(10-10)-oriented rhombohedral AuAg surface in R-3m, 6.8-Å-thick slab; WC; DOS within ~0.2 eV of E_F: 0.336 states/eV per atom
L12 Fe3Pt in Pm-3m; PBE; DOS within ~0.2 eV of E_F: 1.047 states/eV per atom; degree of spin polarisation around E_F: -55.90 %; maximum local spin moment: 2.678 μ_B; vs expt.: ordered moment 2.7 μB (for Fe)
NiPt in R-3m; PBE; DOS within ~0.2 eV of E_F: 1.480 states/eV per atom; average v_F: 3.245 10⁵ m/s; degree of spin polarisation around E_F: -66.67 %; maximum local spin moment: 0.794 μ_B; vs expt.: Ni0.5Pt0.5 (alloy, Fm-3m): ordered moment 0.28 μB (for Ni, magnetic diffuse neutron scattering)
rhombohedral GeSb2Se4 in R-3m; r²SCAN (remark: doubtful); DOS within ~0.2 eV of E_F: 0.267 states/eV per atom
orthorhombic W3GeSi5 in Imm2; PBEsol (remark: doubtful); DOS within ~0.2 eV of E_F: 0.105 states/eV per atom
NbN, (11-20) film, about 8 Å thick; r2SCAN+SOC; DOS within ~0.2 eV of E_F: 0.391 states/eV per atom
(001)-oriented monoclinic CoNiGeSi surface in P21/m, 11.7-Å-thick slab; PBEsol; DOS within ~0.2 eV of E_F: 0.610 states/eV per atom
TaMoC2 in P-6m2; PBEsol; DOS within ~0.2 eV of E_F: 0.510 states/eV per atom; average v_F: 3.673 10⁵ m/s; Hill shear modulus: 190.6 GPa; Young's modulus (Voigt–Reuss–Hill average): 481.7 GPa; C11: 566.0 GPa; C12: 228.3 GPa